Calculated properties

| Compound | Symmetry | Case | experimental value | Theory | Remark | Result |
|---|---|---|---|---|---|---|
| Ba3BiNaO6 | R-3c, #167 | - | - | DFT-r2SCAN | - | polaron-renormalised hole mass 12 m0 |
| B12CaH12 | C2/c, #15 | holes | - | HSE06+SOC | The holes are so heavy that they may hop rather than move in bands, which the calculation assumes | S at carrier concentration 1e+18 cm⁻³ and T = 900 K 875 μV K⁻¹; S at carrier concentration 1e+19 cm⁻³ and T = 900 K 677 μV K⁻¹; S at carrier concentration 1e+20 cm⁻³ and T = 900 K 478 μV K⁻¹; S at carrier concentration 1e+21 cm⁻³ and T = 900 K 281 μV K⁻¹ |
| LiTe3 | P-3c1 | - | volume 29.25 Å³/atom (diffraction) | r2SCAN+rVV10 | - | V/N 29.1 Å^3/atom |
| AgBi3O6 | P2/m | - | - | GW (G0W0 from r2SCAN) | - | calculated direct band gap 1.58 eV; calculated band gap including spin-orbit coupling 1.47 eV; calculated SOC-corrected minimum direct gap 1.56 eV |
| V3Ge | P4/mmm | - | - | r2SCAN+SOC | - | magnetic anisotropy constant K 0.059 MJ/m³; MAE 0.0099 meV per magnetic atom |
| V4AuSiC2 | P-6m2 | - | - | DFT-r2SCAN | - | electric field gradient (EFG) Vzz at carbon nuclei 0.04 ×10²¹ V/m² |
| tavorite FFeO4S | C2/c, #15 | at a temperature of 600 K | - | r2SCAN+U | - | 50% thermal conductivity accumulation frequency 73 1/cm; 90% thermal conductivity accumulation frequency 313 1/cm |
| MgS | R3m, #160 | - | - | DFT-r2SCAN | signs depend on the cell's orientation | d33 (SHG) 0.32 pm/V |
| GaLa2N3 | C2/c, #15 | nitrogen antisite on the gallium site (N_Ga) | - | r2SCAN with HSE06 band edges | further charges may be stable | (2-/3-) CTL above the VBM 1.58 eV; (2-/3-) CTL below the CBM 1.05 eV |
| BiInS2 | R-3m, #166 | - | - | r2SCAN+SOC | The undoped crystal's own electrons and holes change the coefficient by 10 μV/K or more up to 10²¹ per cm³ at 300 K, up to 10²¹ at 600 K and up to 10²¹ at 900 K, and the second set's often at heavier doping and lower temperature too. Those values, of which some even have their sign reversed, hang on the overlap, and on giving electrons and holes the same relaxation time. r2SCAN can close a real gap. HSE06 gives these bands no gap | undoped thermopower at 300 K with ∇T along a -1 μV K⁻¹ |
| AuCu2Hf3 | P4mm, #99 | - | - | DFT-r2SCAN | - | electric field gradient (EFG) Vzz at gold nuclei -11.6 ×10²¹ V/m²; asymmetry parameter η of the Au EFG tensor 0.00; magnitude of e²qQ/h at the Au site 154 MHz; highest-frequency Au NQR line 76.9 MHz |
| Sc2FeCu | P4/mmm | - | - | DFT-r2SCAN | - | Curie temperature (Tc) 660 K; magnon bandwidth 630 meV; spin-wave stiffness constant D 934 meV Å²; exchange stiffness constant Aex 7.0 pJ/m |
| BiCsF6Na | P-31c, #163 | - | - | DFT-HSE06 | - | calculated VBM–CBM gap 1.54 eV |
| Fe3RuY2 | P63/mmc, #194 | - | - | r2SCAN+SOC | - | magnetic anisotropy constant K -0.70 MJ/m³; MAE -0.15 meV per magnetic atom |
| LiHgNpO5 | C2/c | - | - | DFT-r2SCAN | - | electric field gradient (EFG) Vzz at mercury nuclei -60.4 ×10²¹ V/m²; asymmetry parameter η of the Hg EFG tensor 0.29 |
| AuHfLi | P4/nmm, #129 | - | - | DFT-r2SCAN | - | electric field gradient (EFG) Vzz at gold nuclei -14.8 ×10²¹ V/m² |